Calculations on a neutral Ge vacancy in A15 Mo3Ge [Pm-3n] (32-atom cell) with DFT (r2SCAN) yield a density of states within about 0.4 eV of the Fermi level of 0.460 states/eV per atom. With r²SCAN+rVV10, we obtain for Zn_Fe (site 1 of 2) in monoclinic Fe₂CoPt₂Ni₃ [C2/m, No. 12] (25% Zn) a density of states within about 0.4 eV of the Fermi level of 0.583 states/eV per atom, a spin polarisation near the Fermi level of -49.29 %, a net spin moment of the cell of 18.86 μB and a largest spin moment on one atom of 3.301 μB. Calculations on V_Ti× in cubic TiAgZn₃P₄ [P4̄3m, No. 215] (36-atom cell) with DFT (r2SCAN) yield a density of states within about 0.4 eV of the Fermi level of 0.498 states/eV per atom. With rSCAN, we obtain for Si2CGe [P3m1] a density of states within about 0.4 eV of the Fermi level of 0.130 states/eV per atom. Calculations on V_Nb× in hexagonal NbSe₂ (niobium diselenide) [P6₃/mmc, No. 194] (24-atom cell) with revTPSS yield a density of states within about 0.4 eV of the Fermi level of 0.584 states/eV per atom. Calculations on B_C (site 7 of 7) in monoclinic Si₈C₇Ge [Pm, No. 6] (7.14% B) with LAK yield a density of states within about 0.4 eV of the Fermi level of 0.023 states/eV per atom. Calculations on Sn3Ge [Cc] with DFT (PBE) yield a density of states within about 0.4 eV of the Fermi level of 0.282 states/eV per atom. With DFT (PBE), we obtain for a two-dimensional (2D) nanosheet of PdTa₂S₃TeSe₂ a density of states within about 0.4 eV of the Fermi level of 0.226 states/eV per atom and an energy of mixing from PdTa2S3Se3 and PdTa2S3Te3 as such sheets of 6.731 meV/atom. Calculations on Zr_Hf× in tetragonal HfZr₃N₄ [I4/mmm, No. 139] (32-atom cell) with DFT (PBE) yield a density of states within about 0.4 eV of the Fermi level of 0.331 states/eV per atom. With LAK, we obtain for orthorhombic IrPt [Pmmn, No. 59] a density of states within about 0.4 eV of the Fermi level of 1.173 states/eV per atom. When YCu (Pm-3m) is measured, the C11 is 113.4 GPa (300 K, experiment quoted from Morris et al. 2004), the C12 is 47.7 GPa and the C44 is 32.3 GPa (300 K, experiment quoted from Morris et al. 2004). Calculations on cubic YCu [Pm3̄m, No. 221] with DFT (r2SCAN) yield a density of states within about 0.4 eV of the Fermi level of 0.620 states/eV per atom, a shear modulus (Hill average) of 35.89 GPa, a Young's modulus (Hill average) of 92.89 GPa, an elastic constant C11 of 120.8 GPa, an elastic constant C12 of 52.34 GPa and an elastic constant C44 of 37.06 GPa. Calculations on Al substituting for Cr (next to 1 C) in Nb2Cr2CN [P4mm] (1 in 8) with DFT (PBEsol) yield a density of states within about 0.4 eV of the Fermi level of 0.549 states/eV per atom, a net spin moment of the cell of 0.099 μB and a largest spin moment on one atom of 0.048 μB. With WC, we obtain for trigonal HfZr₂N₃ [P3̄m1, No. 164] a density of states within about 0.4 eV of the Fermi level of 0.318 states/eV per atom. With DFT (r2SCAN), we obtain for orthorhombic Hf₂ZrNbN₄ [Cmmm, No. 65] a density of states within about 0.4 eV of the Fermi level of 0.341 states/eV per atom. Calculations on Ti12In2GaSn [P-6m2] with DFT (r2SCAN) yield a density of states within about 0.4 eV of the Fermi level of 0.983 states/eV per atom. With DFT (PBEsol), we obtain for V_N× in rhombohedral ZrTiN₂ [R3̄m, No. 166] (28-atom cell) a density of states within about 0.4 eV of the Fermi level of 0.391 states/eV per atom. Calculations on trigonal Nb₂MoW₃ [P3m1, No. 156] with DFT-LDA yield a density of states within about 0.4 eV of the Fermi level of 0.495 states/eV per atom and an energy of mixing from NbMo2 and NbW2 in the P-3m1 structure of 0.672 meV/atom. Calculations on In_Sn (site 1 of 4) in rhombohedral Sn₄GeSi₃ [R3m, No. 160] (under +1% of biaxial strain in the (0001) plane, 25% In) with DFT (PBEsol) yield a density of states within about 0.4 eV of the Fermi level of 0.258 states/eV per atom. Calculations on Br_S (next to 3 Ta) in hexagonal WTaS₄ [P6̄m2, No. 187] (1 in 16) with rev-vdW-DF2 yield a density of states within about 0.4 eV of the Fermi level of 0.248 states/eV per atom. Calculations on Al_Mg× in trigonal MgAl₂ [P3̄m1, No. 164] (27-atom cell) with DFT (r2SCAN) (remark: doubtful) yield a density of states within about 0.4 eV of the Fermi level of 0.349 states/eV per atom. Calculations on V_S× (next to 3 Mo) in trigonal MoNbS₂Se₂ [P3m1, No. 156] (24-atom cell) with DFT-LDA yield a density of states within about 0.4 eV of the Fermi level of 0.487 states/eV per atom. Calculations on Sn substituting for Ga in In2GaTe3 [P-3m1] (1 in 4) with rSCAN yield a density of states within about 0.4 eV of the Fermi level of 0.424 states/eV per atom. With DFT (PBE), we obtain for Fe_Mn (next to 8 Mn) in cubic Mn₃Ga [Fm3̄m, No. 225] (1 in 24) (remark: not the ground state) a density of states within about 0.4 eV of the Fermi level of 1.220 states/eV per atom, a spin polarisation near the Fermi level of 2.95 %, a net spin moment of the cell of 30.43 μB and a largest spin moment on one atom of 1.432 μB. With AM05, we obtain for a neutral Zr vacancy in ZrTiH2 [Pmmm] (32-atom cell) a density of states within about 0.4 eV of the Fermi level of 0.628 states/eV per atom.